TiSi (titanium monosilicide) (No. 65), (010)-oriented surface, 8.2 Å film by DFT (LDA) -> work function 3.83 eV
titanium iridium oxide TiIrO4, (100) thin film, about 10 Å thick ({110} on the underlying tetragonal axes) by RPBE -> work function 5.67 eV
Nb2AsP (No. 44), (010)-oriented surface, 6.8 Å film by DFT-PBEsol -> work function 4.66 eV
YCuAs2 (P4/nmm), (100) surface, 5.8 Å film by DFT-PBEsol -> work function 4.41 eV
hafnium niobium nitride HfNb3N4 (No. 44), (100)-oriented surface, 6.0 Å film by DFT-PBE -> work function 3.84 eV
NbP (niobium monophosphide) (No. 109), (100)-oriented surface, 6.7 Å film by DFT-PBE -> work function 4.63 eV
AgTe2Se (I4/mmm), (100) surface, 5.8 Å film by DFT-PBE -> work function 4.14 eV
intermetallic TiCoCuAl (No. 99), (110)-oriented surface, 7.9 Å film by r2SCAN+rVV10 -> work function 4.38 eV
1T-NiTe2 (P-3m1), (11-20) surface, 9.6 Å film by DFT-PBEsol -> work function 4.68 eV [expt.: NiTe2 (P-3m1): work function = 4.5 eV (single crystal, (0001) face, 300 K, low-energy cutoff in two-photon photoemission)]
IrCoSi2 (P21), (001) surface, 4.6 Å film by DFT-PBE -> work function 4.71 eV
titanium molybdenum nitride TiMoN2 (No. 164), (10-10)-oriented surface, 9.8 Å film by DFT-PBEsol -> work function 4.29 eV
ScB2, (11-20) film, about 11 Å thick, with Al for the outermost Sc by DFT-PBE -> work function 5.15 eV
W2GeSi3 (Amm2), (010) surface, 9.2 Å film by MS2 -> work function 4.43 eV
intermetallic Co2Al3 (No. 12), (100)-oriented surface, 7.4 Å film by DFT-PBE (remark: doubtful: the cells may differ in a second way, such as a distortion that only some of them made, so their differences needn't come from the stated change) -> work function 3.78 eV
NiGe (nickel monogermanide), (001) thin film, about 9 Å thick, with Si for the outermost Ge by DFT-PBEsol -> work function 4.44 eV
Hf2SSe2Te (No. 6), nanosheet, 3 layers by DFT (LDA) (remark: doubtful) -> work function 5.20 eV
calcium silver germanide Ca2AgGe (No. 38), (010)-oriented surface, 5.8 Å film by DFT-PBEsol -> work function 3.10 eV
intermetallic PtCu5 (No. 164), (10-10)-oriented surface, 6.8 Å film by DFT-PBE -> work function 4.83 eV
tantalum niobium sulfide TaNbS4, nanosheet by BLYP -> work function 5.77 eV
intermetallic NbNi3 (No. 59), (100)-oriented surface, 4.2 Å film by DFT-r2SCAN -> work function 4.81 eV
fcc lanthanum metal (No. 225), (001)-oriented surface, 20.4 Å film by DFT-PBEsol -> work function 2.90 eV [expt.: La (A3 (hexagonal), P63/mmc): work function = 3.3 eV (thermionic emission)]
Pd3B (Pnma), (001) surface, 4.8 Å film by r2SCAN+rVV10 -> work function 4.93 eV
intermetallic Mg5In (No. 189), (10-10)-oriented surface, 4.8 Å film by DFT-PBE -> work function 3.57 eV
LuNi2B2C (lutetium nickel borocarbide) (No. 139), (100)-oriented surface, 7.0 Å film by DFT-r2SCAN -> work function 4.29 eV